First-principles data

InP / PBE / isotropic shear modulus μ (Hill approximation) 31.33 GPa / VRH Young's modulus 79.94 GPa / elastic stiffness c11 86.83 GPa / elastic stiffness c12 45.71 GPa / elastic stiffness c44 41.55 GPa; vs observed: shear modulus 34.3 GPa (isotropic average of measured elastic constants), Young's modulus 93.8 GPa (zincblende, isotropic polycrystal average), C11 102.2 GPa (zinc-blende, single crystal, 298 K, average of three measurements, ultrasound velocity), C12 56.1 GPa (zincblende, 300 K), C44 45.6 GPa (298 K)
cubic Ag2O / PBE / min. optical phonon freq. at Γ (imag. as negative) 44.84 1/cm
Sb2Se2Te, 2D sheet / PBEsol (remark: doubtful) / electron affinity (EA) 4.77 eV
cubic SrTiO3 (space group Pm-3m) / GW (G₀W₀@PBEsol) / theoretical bandgap energy 3.26 eV; vs observed: band gap 3.2 eV (298 K)
SnSi7C8 (space group R3m) / PET-MAD-S 1.6 (machine-learned potential) / elastic stiffness c44 131.5 GPa
NiAs-type TiSe (space group P6_3/mmc) / MACE-MPA-0 (machine-learned potential) / volume 17.3 Å3/atom; vs observed: volume 17.06 Å³/atom (diffraction)
TaNb2WC4 (space group Pmm2), +4.5% biaxial strain in the (001) plane, other dimensions held / PBE / theoretical bandgap energy 0.00 eV
Ga3Sc2AlPN5 (space group P3), (11-20)-plane biaxial strain: +4.5%, cell clamped out of plane / LDA / orientationally averaged effective hole mass (harmonic average) 0.468 m_0
Sn3Ge3N8 (space group R-3m) / PBE / θ_D from the mean sound velocity 609.0 K
GdFe4As2 (space group P4_2/mnm) / PBE+U / volume 14.7 Å3/atom
In3GaP4 (space group Cm) / vdW-DF-cx / theoretical minimum direct band gap 0.669 eV; vs observed: In0.75Ga0.25P (P63mc): band gap 1.6 eV (nanostructure, 10 K, photoluminescence assigned to band-to-band emission)
K4NaCl5 (space group R-3m), under biaxial strain of -1.2% in the (0001) plane / PBEsol / theoretical bandgap energy 4.86 eV